rev-vdW-DF2 predicts that NbMoRu6 (P4/mmm, #123) has a volume of 14.3 Å^3/atom.
MACE-MPA-0 (machine-learned potential) gives Sr2HfSnS6 (P-3m1, #164) a volume of 25.6 Å^3/atom.
PET-OMat-S (machine-learned potential) predicts that RuMoNi6 (P-6m2, #187) (at a pressure of 2.5 GPa) has a volume of 11.6 Å^3/atom.
DFT-PBEsol predicts that K4CuAgP2 (C2/m, #12) ((100) biaxial strain, ε = +1%) has a volume of 26.7 Å^3/atom.
DFT-PBEsol predicts that Nb2TaN3 (P-6m2, #187) has a volume of 10.6 Å^3/atom.
SevenNet-l3i5 (machine-learned potential) gives AlGaO3 (R3c) (+3.6% biaxial strain in the (0001) plane) a volume of 9.9 Å^3/atom.
DFT-r2SCAN predicts that Ru11Rh (Amm2, #38) ((010) biaxial strain, ε = +1.2%) has a volume of 13.7 Å^3/atom.
DFT-PBEsol predicts that TiWO5 (I4mm, #107) has a volume of 17.4 Å^3/atom.
Measurements on ZrCo2 (Fd-3m) find a volume of 13.89 Å³/atom (diffraction). PET-OMat-S (machine-learned potential) gives ZrCo2 (Fd-3m, #227) a volume of 13.7 Å^3/atom.
PET-OMat-S (machine-learned potential) gives Fe2Co2Ni (I4mm, #107) a volume of 11.3 Å^3/atom.
Stillinger-Weber (force field) gives Zn2SSe (P3m1, #156) ((0001) biaxial strain, ε = +3%) a volume of 22.1 Å^3/atom.
PET-OMat-S (machine-learned potential) predicts that CoNiPBr (P3m1, #156) has a volume of 18.3 Å^3/atom.
When CuBr (F-43m) at ambient pressure is measured, the volume is 23.03 Å³/atom (diffraction). DFT-PBE predicts that CuBr-V (at a pressure of 2 GPa) has a volume of 20.4 Å^3/atom.
PET-OMat-S (machine-learned potential) gives Cu4OsN4 (P-43m, #215) a volume of 11.5 Å^3/atom.
DFT-PBE predicts that LaPbAlTiO6 (F-43m) has a volume of 11.8 Å^3/atom.
DFT-PBE gives Fe5Co2 (Fmmm) a volume of 11.5 Å^3/atom.
DFT-PBE gives K2MgCrF6 (I4/mmm, #139) a volume of 14.4 Å^3/atom.
PBE+D3(BJ) gives In4TeSe2S (R3m, #160) ((0001) biaxial strain, ε = -2.25%) a volume of 29.0 Å^3/atom.
SevenNet-l3i5 (machine-learned potential) gives Cd4SnSiO8 (F-43m) a volume of 13.4 Å^3/atom.
Experimentally, WO3 (P4/ncc) has a volume of 13.74 Å³/atom (diffraction). DFT-PBE gives tetragonal WO3 (P4/ncc) a volume of 14.1 Å^3/atom.
PET-OMat-S (machine-learned potential) gives YCr5Fe7 (Imm2) (-2% biaxial strain in the (001) plane) a volume of 12.1 Å^3/atom.
DFT-PBEsol gives Hf3ZrCN3 (I4mm, #107) a volume of 11.8 Å^3/atom.
DFT (LDA) gives GeSiO4 (P-6m2, #187) a volume of 18.5 Å^3/atom.
DFT-PBEsol gives W3MoO12 (P4mm) (-2% biaxial strain in the (001) plane) a volume of 13.7 Å^3/atom.